Computed values

Formula & Symmetry & System & Theory & Remark & Result & observed \\
\hline
KBiP2O7 & Cmcm & - & r²SCAN & - & high-frequency dielectric constant ε∞ (r2SCAN) 2.95 & - \\
Pb3C12ClF5 & P1 & - & r2SCAN+rVV10 & - & bulk elastic modulus 86 GPa & - \\
NiAs-type TiTe & P6_3/mmc & spin-paired calculation & r²SCAN & - & ΔEf -0.68 eV/atom & - \\
LaSn & Pm-3m & no spin & r²SCAN & - & ΔEf -0.72 eV/atom & - \\
LiBeSbF6 & P2_1 & - & r²SCAN & - & atomic volume 13.0 A^3/atom & - \\
WRe6B3 & P6_3mc & - & r²SCAN & - & D_calc 18.42 g/cm3; decomposition energy (negative if stable) 8 meV/atom; cohesive energy per atom 7.43 eV/atom; DOS at EF 0.50 per eV per atom & - \\
VO & P6_3/mmc & substrate: TiN(111) & r2SCAN+U & - & ε_misfit on TiN(111) (best simple lattice match) 1.2 %; epitaxial strain on TiN(111) at the optimal symmetry-conserving lattice match 1.2 %; misfit strain ε on the TiN(111) substrate (optimal simple match with symmetry preserved) 1.2 %; minimum matching area on TiN(111) within 2% lattice mismatch 8.00 Å² & - \\
CaMg2AsP & P3m1 & - & r2SCAN+rVV10 & - & computed band gap 1.68 eV & - \\
Sr2Fe3O6Cl & P-42_1m & - & r²SCAN & - & maximum on-site magnetic moment 3.53 Bohr magnetons; μ_0M_s 0.00 T; energy gain of the FM state over the most stable alternative spin configuration -443 meV per magnetic atom & - \\
CdSnSeBr2 & Pnma & - & HSE & - & computed band gap 2.11 eV & - \\
CoGa3 & Pnma & - & GGA-PBE & - & ΔEf -0.21 eV/atom & CoGa3 (P42/mnm): formation enthalpy = -118 kJ/mol (give or take 0.023, by high-temperature direct synthesis calorimetry) \\
GaSBr & P4_2 & - & GGA-PBE & - & D_calc 2.88 g/cm3; decomposition energy (negative if stable) 43 meV/atom; cohesive energy per atom 3.09 eV/atom & - \\
AsCl5 & Pmmn & - & r2SCAN+rVV10 & - & atomic volume 27.4 A^3/atom & - \\
InSe & I4/mmm & - & r²SCAN & - & ΔEf -0.61 eV/atom & InSe (phase not stated): formation enthalpy = -118 kJ/mol (powder, 298.15 K, uncertainty 13 kJ/mol, auxiliary data not documented, oxygen combustion calorimetry) \\
Ni2CoGa & I4/mmm & - & r²SCAN & - & D_calc 9.11 g/cm3; decomposition energy (negative if stable) 66 meV/atom; cohesive energy per atom 4.40 eV/atom; DOS at EF 0.37 per eV per atom & - \\
BeGeN2 & Pna2_1 & - & r²SCAN & - & mean linear thermal expansion coefficient at 300 K within the full quasi-harmonic approximation (r2SCAN) 4.2 ×10⁻⁶ K⁻¹; fraction of the positive contribution to thermal expansion canceled by modes with negative Grüneisen parameters at 300 K (r2SCAN) 0.0 % & - \\
K2EuIO6 & Fm-3m & - & r²SCAN & the magnetic order is undecided & total magnetic moment per atom 0.60 Bohr magnetons per atom & - \\
Bi3S4Br & C2/m & - & r2SCAN+rVV10 & - & D_calc 6.89 g/cm3; decomposition energy (negative if stable) 10 meV/atom; cohesive energy per atom 3.20 eV/atom & - \\
BaF2 & P4/nmm & - & GGA-PBE & - & computed minimum direct band gap 6.51 eV & BaF2 (Fm-3m): smallest direct gap = 11.0 eV (far-UV reflectance) \\
CsMnO2 & I-4 & - & r2SCAN+U & - & ΔEf -1.80 eV/atom & - \\
Cs2AgPdCl5 & P4/mmm & - & r²SCAN & - & atomic volume 30.0 A^3/atom & - \\
NaB2F7 & Cm & - & r²SCAN & - & atomic volume 14.4 A^3/atom & - \\
Ba2PdH4 & P2_1/m & - & r²SCAN & - & D_calc 5.12 g/cm3; decomposition energy (negative if stable) 42 meV/atom; cohesive energy per atom 3.09 eV/atom & - \\
Na2Mn3F8 & R-3m & - & GGA-PBE & - & atomic volume 14.9 A^3/atom & - \\